DFT results

* hexagonal Te2Se in P63mc, no. 186, +2% uniaxial strain along [1-100]: rSCAN theoretical VBM–CBM gap 0.52 eV
* trigonal CV2 in P-3m1, no. 164: PBEsol lowest q = 0 optical phonon frequency ν_opt (minus sign if imaginary) 226.8 1/cm
* monoclinic Nb4CN3 in Pm, no. 6: LDA atomic volume 11.6 Å³ per atom
* orthorhombic cobalt monoboride in Cmcm, no. 63, +3.38% shear strain between [010] and [100]: r2SCAN theoretical VBM–CBM gap 0.00 eV; vs experiment: unstrained CoB (Pnma): band gap = 0 eV (a metal, no gap)
* wurtzite beryllium monosulfide, +1.5% biaxial strain in the (11-20) plane, other dimensions held: TASK theoretical VBM–CBM gap 4.93 eV; vs experiment: unstrained BeS (F-43m): band gap = 5.5 eV
* orthorhombic strontium dioxide in Cmcm, no. 63, +2.25% uniaxial strain along [001]: PET-MAD-S 1.6 (machine-learned potential) (remark: doubtful: it relaxed to a cell whose proportions differ from the given one's by over 8%) atomic volume 17.4 Å³ per atom; vs experiment: unstrained SrO2 (I4/mmm): volume = 13.76 Å³/atom (diffraction)
* orthorhombic MgZn4S3Te2 in Imm2, no. 44: PBEsol (remark: without LO-TO splitting) highest Γ-point phonon frequency 349 1/cm
* monoclinic Mg4STe3 in Cm, no. 8, -1% biaxial strain in the (001) plane: PBE0 theoretical VBM–CBM gap 3.45 eV
* rhombohedral YTiN2 in R-3m, no. 166: r2SCAN+SOC theoretical VBM–CBM gap 0.00 eV
* AgTlTe in Pnma: PBE0 theoretical VBM–CBM gap 1.67 eV
* orthorhombic BaMgIn2Ge in Imm2, no. 44: r2SCAN formation energy from the elements -0.47 eV atom⁻¹
* rhombohedral Si4GeSn3 in R3m, no. 160, -2% biaxial strain in the (0001) plane: PBEsol N(E) within ~0.2 eV of E_F 0.234 states/eV per atom, energy difference ΔE with respect to the unstrained lattice 7.727 meV/atom, average in-plane stress (tensile positive) -2.251 GPa